Task: estimate the DFT-PBEsol result for a neutral missing gallium atom (VGa) in LaGaSe2 (No. 31) (32-atom host supercell, chemical potentials taken from the elemental phases).
Answer: formation enthalpy 1.10 eV

Q: What does DFT-r2SCAN give for the (110) surface of Zr5TaZn4 (P4/mmm) (4.7 Å film)?
A: The mean nearest-neighbour (NN) spacing is 2.811 angstrom, the vertical distance between the film's topmost and bottommost nuclei is 2.736 angstrom and the shortest interatomic distance is 2.799 angstrom.

Task: estimate the MACE-MPA-0 (machine-learned potential) result for Pb4SnSe2Te3 (No. 44).
Answer: lowest zone-centre optic mode frequency (negative when imaginary) -82.28 cm-1

Q: What does PBEsol+DMFT give for the (101) surface of NaFeP (P4/nmm) (16.4 Å film)?
A: The largest screened d-shell local moment in the paramagnetic phase is 1.409 Bohr magnetons, the largest unscreened (instantaneous) d-shell local moment is 2.050 Bohr magnetons and the quasiparticle mass enhancement factor m*/m_b is 2.623.

Task: estimate the DFT-r2SCAN result for a tantalum substitutional on titanium (TaTi) in TiRhPdCu (No. 47) (sublattice concentration 1/8).
Answer: DOS within ~0.4 eV of E_F 0.500 states/eV per atom

Task: estimate the HISS result for K2TlPO4(100) surface (No. 44) (thickness t = 5.7 Å).
Answer: computed direct band gap 4.573 eV

Q: What does DFT-r2SCAN give for the (11-20) surface of WC-type HfS (P-6m2) (11.7 Å film)?
A: The vacuum work function is 3.58 eV.

Q: What does HSE06+D3(BJ) give for HfTiVSe6 (No. 8)?
A: The DOS within ~0.2 eV of E_F is 0.213 states/eV per atom, the spin polarization near the Fermi level is 21.98 % and the largest local spin magnetic moment μ_spin is 1.728 Bohr magnetons.

Task: estimate the DFT-r2SCAN result for the (001) surface of AgFeO2 (C2/c) (5.0 Å film).
Answer: computed bandgap energy 0.00 eV
As measured, bulk AgFeO2 (3-layer polytype, R-3m) has an optical gap of 1.82 eV (powder, diffuse reflectance).

Q: What does DFT-PBEsol give for the (100) surface of MgAgZn2 (I-4m2) (6.1 Å film)?
A: The DOS within ~0.2 eV of E_F is 0.387 states/eV per atom.

Q: What does rVV10 give for Sn3Si5C6Ge2 (No. 160)?
A: The formation enthalpy is 0.39 eV per atom.

Task: estimate the DFT-r2SCAN result for CdZn3S2Te2 (No. 156).
Answer: hole effective mass m_h* harmonically averaged over directions 0.293 m_0